Formula, Symmetry, System, measured, Theory, Remark, Result
BaSbAsO6, P312, -, -, HSE06 hybrid DFT, -, theoretical widest gap near the Fermi level 4.981 eV; theoretical gap between filled and empty levels 4.981 eV
Sr₄Ta₂PN₅, P1, middle one of the dopant pairs, -, HSE12s, -, theoretical widest gap near the Fermi level 2.404 eV; theoretical gap between filled and empty levels 2.404 eV
Pb₂CdS₂Se, P1, "Te replacing Se, 1-in-5 replacement", -, AM05, -, theoretical widest gap near the Fermi level 0.824 eV; theoretical gap between filled and empty levels 0.824 eV
Ga₃AlP₃As, Pmm2, "O replacing P (site 3 of 6), 1-in-12 replacement", -, HSE06 hybrid DFT, -, theoretical widest gap near the Fermi level 0.597 eV; theoretical gap between filled and empty levels 0.000 eV
Sr₂FeTaO₆, Fm-3m, -, "Sr2FeTaO6 (alloy, Pnma): band gap = 2.08 eV (nanostructure, diffuse reflectance)", MS0, not the ground state, theoretical widest gap near the Fermi level 1.061 eV; theoretical gap between filled and empty levels 1.061 eV
MgHg₂SSe₂, Cmc2₁, "Bi replacing Hg, 1-in-12 replacement", -, HSE06 hybrid DFT, -, theoretical widest gap near the Fermi level 1.256 eV; theoretical gap between filled and empty levels 0.000 eV
K₂AuMnBr₆, P-1, "Cs replacing K, 1-in-6 replacement", -, DFT (PBEsol), -, theoretical widest gap near the Fermi level 0.537 eV; theoretical gap between filled and empty levels 0.537 eV
InAlO₃, R3, -, -, HSE06 hybrid DFT, -, theoretical widest gap near the Fermi level 4.289 eV; theoretical gap between filled and empty levels 4.289 eV
Mg2Zn4S5Se, Cm, "neutral Zn-on-Mg antisite (site 2 of 2), 36-atom cell", -, DD-RSH-CAM, -, theoretical widest gap near the Fermi level 3.994 eV; theoretical gap between filled and empty levels 3.994 eV
B₆N₅P, Pmm2, "neutral vacant B site (site 4 of 4), 48-atom simulation cell", -, HSE06 hybrid DFT, -, theoretical widest gap near the Fermi level 2.930 eV; theoretical gap between filled and empty levels 0.000 eV
cuprite cuprous oxide, -, "Pt replacing Cu, 1-in-16 replacement", undoped Cu2O (Pn-3m): band gap = 2.0 eV (0 K), r2SCAN meta-GGA, -, theoretical widest gap near the Fermi level 0.525 eV; theoretical gap between filled and empty levels 0.000 eV
germanium diselenide (GeSe₂), Fdd2, "Re replacing Ge (site 1 of 2), 1-in-12 replacement", undoped GeSe2 (amorphous): optical gap = 2.2 eV (optical absorption), HSE06 hybrid DFT, -, theoretical widest gap near the Fermi level 1.255 eV; theoretical gap between filled and empty levels 1.255 eV; net spin moment of the cell 1 μB; largest spin moment on one atom 0.642 μB
potassium hexachlorocadmate (K₄CdCl₆), R-3c, -, -, HSE06 hybrid DFT, -, theoretical widest gap near the Fermi level 5.464 eV; theoretical gap between filled and empty levels 5.464 eV
Mg₃Zn₅S₅Se₃, Pm, -, -, DFT (PBEsol), -, theoretical widest gap near the Fermi level 1.769 eV; theoretical gap between filled and empty levels 1.769 eV
β-lithium phosphate, -, "N replacing O (site 3 of 3), 1-in-16 replacement", "undoped Li3PO4 (Pnma): optical gap = 8.16 eV (single crystal, 293 K, optical absorption edge at K = 100 cm-1)", GW (G0W0@r2SCAN), doubtful, theoretical widest gap near the Fermi level 4.158 eV
strontium orthostannate (Sr₂SnO₄), P4₂/ncm, -, "Sr2SnO4 (Cmce): optical gap = 4.6 eV (roughly, at an unstated temperature, by optical absorption)", r2SCAN+rVV10, -, theoretical widest gap near the Fermi level 3.624 eV; theoretical gap between filled and empty levels 3.624 eV
BaBPO5, P3121, "S substituting for O (next to 1 B and 1 P), 1 in 15", -, vdW-DF3-opt1, -, theoretical widest gap near the Fermi level 5.352 eV; theoretical gap between filled and empty levels 5.352 eV
Mg₆ZrS₈, I4/mmm, -, -, mBJ, -, theoretical widest gap near the Fermi level 2.666 eV; theoretical gap between filled and empty levels 2.666 eV
Ag₂CdSiS₃Se, Cm, "Sb replacing Se, 1-in-4 replacement", -, HSE06 hybrid DFT, -, theoretical widest gap near the Fermi level 0.807 eV; theoretical gap between filled and empty levels 0.807 eV; net spin moment of the cell 1 μB; largest spin moment on one atom 0.266 μB
Na₂AgSbCl₆, R3, "neutral vacant Na site (site 1 of 2), 40-atom simulation cell", -, HSE06 hybrid DFT, -, theoretical widest gap near the Fermi level 3.031 eV; theoretical gap between filled and empty levels 0.000 eV
rock salt gallium nitride, Fm-3m, "Zr replacing Ga, 1-in-27 replacement", "undoped GaN (wurtzite, P63mc): band gap = 3.44 eV (300 K)", WC, -, theoretical widest gap near the Fermi level 0.771 eV; theoretical gap between filled and empty levels 0.000 eV
Ra₂ZrO₄, I4/mmm, "neutral vacant Ra site, 35-atom simulation cell", -, DFT (PBEsol), -, theoretical widest gap near the Fermi level 3.149 eV; theoretical gap between filled and empty levels 0.000 eV
cesium trifluoromethoxide (CsCOF₃), P2₁/c, "Al replacing C, 12.5% Al doping", -, HSE06 hybrid DFT, -, theoretical widest gap near the Fermi level 4.289 eV; theoretical gap between filled and empty levels 3.227 eV; net spin moment of the cell 1 μB; largest spin moment on one atom 0.785 μB
In₂Al₅P₃As₄, R3m, -, -, HSE12, -, theoretical widest gap near the Fermi level 2.166 eV; theoretical gap between filled and empty levels 2.166 eV